DFT results

In2GaAlSb3As [P1] by PBEsol => shear modulus (Hill average) 26.36 GPa, Young's modulus (Hill average) 67.34 GPa, highest zone-centre vibration of the computed cell 324.7 cm⁻¹, energy of mixing from In2GaAlAs4 and In2GaAlSb4 in the I-4 structure 10.93 meV/atom, Poisson's ratio (Hill average) 0.277, Vickers hardness (empirical estimate) 3.981 GPa
NaYIn2Cl6 [R3] by PBEsol => shear modulus (Hill average) 5.77 GPa, Young's modulus (Hill average) 15.56 GPa, elastic constant C11 29.96 GPa, elastic constant C12 20.72 GPa, elastic constant C13 12.36 GPa
Ta2W2Mo [I4mm] by MACE-MPA-0 (machine-learned potential) => shear modulus (Hill average) 109.6 GPa, Young's modulus (Hill average) 294.1 GPa, elastic constant C11 504.3 GPa, elastic constant C12 203.7 GPa, elastic constant C13 213.2 GPa, elastic constant C33 516.8 GPa
CsAuClF2 [C2/m] by PBEsol => shear modulus (Hill average) 3.36 GPa, Young's modulus (Hill average) 9.08 GPa, Poisson's ratio (Hill average) 0.351, longitudinal speed of sound in a polycrystal 1.718 km/s, transverse speed of sound in a polycrystal 0.824 km/s, elastic Debye temperature 91.91 K
Hg4Zn4Se3S5 [P1] by MACE-MPA-0 (machine-learned potential) => shear modulus (Hill average) 19.30 GPa, Young's modulus (Hill average) 51.64 GPa, highest zone-centre vibration of the computed cell 278.3 cm⁻¹, energy of mixing from HgZnS2 and HgZnSe2 in the Pna21 structure 2.788 meV/atom, Poisson's ratio (Hill average) 0.338, longitudinal speed of sound in a polycrystal 3.582 km/s
ordered Hf1.25Zr0.75S [Cm] by PET-OMat-S (machine-learned potential) => shear modulus (Hill average) 63.82 GPa, Young's modulus (Hill average) 164.5 GPa, highest zone-centre vibration of the computed cell 358.7 cm⁻¹, energy of mixing from Zr2S and Hf2S in the P-3m1 structure -0.183 meV/atom, Poisson's ratio (Hill average) 0.289, longitudinal speed of sound in a polycrystal 4.864 km/s
ZrPd2Ag [I4/mmm] by MACE-MPA-0 (machine-learned potential) => shear modulus (Hill average) 58.13 GPa, Young's modulus (Hill average) 154.7 GPa, elastic constant C11 197.0 GPa, elastic constant C12 112.7 GPa, elastic constant C13 133.5 GPa, elastic constant C33 221.6 GPa
YWO4 [C2/c] by MACE-MPA-0 (machine-learned potential) => shear modulus (Hill average) 63.24 GPa, Young's modulus (Hill average) 165.5 GPa, Poisson's ratio (Hill average) 0.309, longitudinal speed of sound in a polycrystal 5.576 km/s, transverse speed of sound in a polycrystal 2.933 km/s, elastic Debye temperature 418.8 K
Cd5ZnSTe5 [P3m1] by PBEsol => shear modulus (Hill average) 15.02 GPa, Young's modulus (Hill average) 40.48 GPa, elastic constant C11 64.16 GPa, elastic constant C12 35.23 GPa, elastic constant C13 30.16 GPa
Ti2GeN [R-3m] by PET-OMAD-S (machine-learned potential) => shear modulus (Hill average) 44.76 GPa, Young's modulus (Hill average) 122.9 GPa, elastic constant C11 235.5 GPa, elastic constant C12 106.1 GPa, elastic constant C13 125.9 GPa, elastic constant C33 272.5 GPa
Zr2NbRh [P4/mmm] by MACE-MPA-0 (machine-learned potential) (remark: doubtful: the cell is unstable against strain in DFT) => shear modulus (Hill average) 40.12 GPa, Young's modulus (Hill average) 109.8 GPa, elastic constant C11 216.8 GPa, elastic constant C12 124.3 GPa, elastic constant C13 89.72 GPa, elastic constant C33 215.4 GPa
RbKPtC2 [P3m1] by PBEsol => shear modulus (Hill average) 18.60 GPa, Young's modulus (Hill average) 48.64 GPa, elastic constant C11 39.29 GPa, elastic constant C12 18.98 GPa, elastic constant C13 10.44 GPa
Zr6Ti4AgAu [I4/mmm] by EAM (force field) => shear modulus (Hill average) 29.39 GPa, Young's modulus (Hill average) 80.88 GPa, elastic constant C11 136.0 GPa, elastic constant C12 94.87 GPa, elastic constant C13 102.0 GPa, elastic constant C33 113.9 GPa
CdZn2Te3 [Cc] by bond-order (force field) => shear modulus (Hill average) 20.91 GPa, Young's modulus (Hill average) 54.86 GPa, Poisson's ratio (Hill average) 0.312, longitudinal speed of sound in a polycrystal 3.604 km/s, transverse speed of sound in a polycrystal 1.885 km/s, elastic Debye temperature 203.3 K
ordered HgSe0.25Te0.75 [P3m1] by Stillinger-Weber (force field) => shear modulus (Hill average) 15.24 GPa, Young's modulus (Hill average) 41.03 GPa, elastic constant C11 66.01 GPa, elastic constant C12 35.38 GPa, elastic constant C13 31.89 GPa, elastic constant C33 68.97 GPa
Sn2GeSiO8 [C2/m] by rigid-ion Morse (force field) => shear modulus (Hill average) 129.9 GPa, Young's modulus (Hill average) 332.7 GPa, Poisson's ratio (Hill average) 0.281, longitudinal speed of sound in a polycrystal 8.274 km/s, transverse speed of sound in a polycrystal 4.568 km/s, elastic Debye temperature 695.1 K
CuScGeS4 [I-4] by r2SCAN => shear modulus (Hill average) 13.18 GPa, Young's modulus (Hill average) 35.75 GPa, elastic constant C11 54.94 GPa, elastic constant C12 26.12 GPa, elastic constant C13 40.39 GPa
SrHfF6 [Fm-3m] by SevenNet-l3i5 (machine-learned potential) => shear modulus (Hill average) 17.22 GPa, Young's modulus (Hill average) 46.25 GPa, elastic constant C11 123.4 GPa, elastic constant C12 11.92 GPa, elastic constant C44 5.62 GPa, Poisson's ratio (Hill average) 0.343
barium aluminum niobate (Ba2AlNbO6) [Fm-3m] by SevenNet-0 (machine-learned potential) => shear modulus (Hill average) 80.36 GPa, Young's modulus (Hill average) 205.2 GPa, elastic constant C11 219.2 GPa, elastic constant C12 120.3 GPa, elastic constant C44 111.3 GPa, Poisson's ratio (Hill average) 0.277
Ti3AlCN MAX phase [P-3m1] by PET-OMAD-S (machine-learned potential) => shear modulus (Hill average) 114.9 GPa, Young's modulus (Hill average) 277.9 GPa, elastic constant C11 313.7 GPa, elastic constant C12 87.69 GPa, elastic constant C13 86.78 GPa, elastic constant C33 285.9 GPa [experiment: Ti3AlCN (312 MAX phase, P63/mmc): Young's modulus = 330 GPa; Ti3AlCN (alloy, P63/mmc): shear modulus = 137 GPa (300 K, resonant ultrasound spectroscopy)]
ZnPbP2 [I-42d] by LDA => shear modulus (Hill average) 39.95 GPa, Young's modulus (Hill average) 101.0 GPa, elastic constant C11 105.6 GPa, elastic constant C12 54.28 GPa, elastic constant C13 53.11 GPa, elastic constant C33 108.7 GPa
Sb3GaN4 [P3m1] by MACE-MPA-0 (machine-learned potential) => shear modulus (Hill average) 14.55 GPa, Young's modulus (Hill average) 41.36 GPa, elastic constant C11 139.4 GPa, elastic constant C12 126.1 GPa, elastic constant C13 58.02 GPa, elastic constant C33 91.72 GPa
ZrGeS2Se2 [P-3m1] by r2SCAN+rVV10 => shear modulus (Hill average) 23.26 GPa, Young's modulus (Hill average) 57.69 GPa, Poisson's ratio (Hill average) 0.240
monoclinic AlGaO3 [C2/m] by PBEsol => shear modulus (Hill average) 84.80 GPa, Young's modulus (Hill average) 220.1 GPa, highest zone-centre vibration of the computed cell 782.4 cm⁻¹, energy of mixing from Ga2O3 and Al2O3 in the C2/m structure 24.61 meV/atom, Poisson's ratio (Hill average) 0.297, longitudinal speed of sound in a polycrystal 7.863 km/s